DFT results

Formula	Symmetry	System	Theory	Remark	V/N [Å3/atom]	observed
Lu3ZrP4 (lutetium zirconium phosphide)	Pm-3m, No. 221	-	DFT (PBE)	-	20	-
MgZnSn2O6	Cm	-	DFT (PBE)	-	13	-
Nd3Fe6Rh3Si5 (neodymium iron rhodium silicide)	P-62m, No. 189	-	DFT (PBE)	-	15	-
Al7P2As5	R3m, No. 160	-	DFT-LDA	-	22	-
manganese germanium nitride	P3m1, No. 156	biaxially strained by -2% in the (0001) plane	SevenNet-0 (machine-learned potential)	not the ground state	12	-
Mo6SnS8 (molybdenum tin sulfide)	R-3, No. 148	-	PET-OMat-S (machine-learned potential)	-	19	volume = 18.54 Å³/atom (diffraction)
Ti3C2Ge	P63/mmc	+0.75% biaxial strain in the (0001) plane	DFT (PBEsol)	-	12	-
Cu2ZnSnS4	I-42m	-	DFT (PBE)	-	20	Cu2ZnSnS4 (I-4): volume = 20.02 Å³/atom (293 K, diffraction)
ordered Sn0.25Si0.75O2	C2, No. 5	at 3 GPa	DFT (PBEsol)	-	13	-
α-PbO2-type GeO2	Pbcn	-	r2SCAN meta-GGA	-	9	GeO2 (P42/mnm): volume = 9.26 Å³/atom (diffraction)
zinc aluminate spinel	Fd-3m, No. 227	biaxially strained by -0.8% in the (001) plane	DFT (PBE)	-	10	unstrained ZnAl2O4 (Fd-3m): volume = 9.46 Å³/atom (diffraction)
CsOs2O6	Fd-3m	-	DFT (PBEsol)	-	14	-
Fe6CoPt intermetallic	P4/mmm, No. 123	biaxially strained by +1% in the (001) plane	EAM (force field)	-	12	-
Ga2NSb	P3m1, No. 156	-	DFT (PBEsol)	-	19	-
In2AlP3 (indium aluminum phosphide)	I-4m2, No. 119	-	r2SCAN meta-GGA	-	24	-
costibite cobalt sulfoantimonide	Pmn21, No. 31	biaxially strained by -3% in the (100) plane	PET-OMat-S (machine-learned potential)	-	17	unstrained CoSbS (Pmn21): volume = 17.15 Å³/atom (diffraction)
Hf2Ti3N5	Immm	-1.6% biaxial strain in the (001) plane	DFT (PBEsol)	-	10	-
TiAl3C3 (titanium aluminum carbide)	P63/mmc, No. 194	biaxially strained by -2% in the (0001) plane	MACE-MPA-0 (machine-learned potential)	-	11	-
CuPt-ordered InGaAs2	R3m	-0.5% biaxial strain in the (0001) plane	PET-OMAD-S (machine-learned potential)	-	25	-
cubic zinc telluride	-	-	r2SCAN meta-GGA	-	29	volume = 28.22 Å³/atom (diffraction)
silicon dioxide	P6222, No. 180	at 4 GPa	non-SCC DFTB (tight binding)	-	13	SiO2 (P6222) at ambient pressure: volume = 13.23 Å³/atom (diffraction)
CSi7	Pmm2, No. 25	-	r2SCAN meta-GGA	-	17	-
wurtzite CdSe	P63mc	-	r2SCAN+D3(BJ)	-	28	volume = 28.05 Å³/atom (diffraction)
rock-salt titanium mononitride	Fm-3m, No. 225	-	DFT (PBEsol)	-	9	volume = 9.49 Å³/atom (diffraction)
Zr3Si3N8	C2	-	r2SCAN meta-GGA	-	12	-
CSi4	R-3m, No. 166	-	DFT (PBEsol)	-	16	-
W2Mo5 intermetallic	C2/m, No. 12	at 2.5 GPa	EAM (force field)	-	16	-
B2 W0.5Mo0.5	-	-1.5% [111] uniaxial strain	DFT-LDA	-	15	-
Cs3SbAsCl9	P3m1	-	PET-OMat-S (machine-learned potential)	-	34	-
SrAl2SnO6 (strontium aluminum tin oxide)	R32, No. 155	-	SevenNet-l3i5 (machine-learned potential)	-	11	-
W3ReS5Se3	P3m1, No. 156	-	PBE+D3(BJ)	-	18	-
LiFeAs	P4/nmm	-	DFT (PBE)	-	15	volume = 14.94 Å³/atom (100 K, diffraction)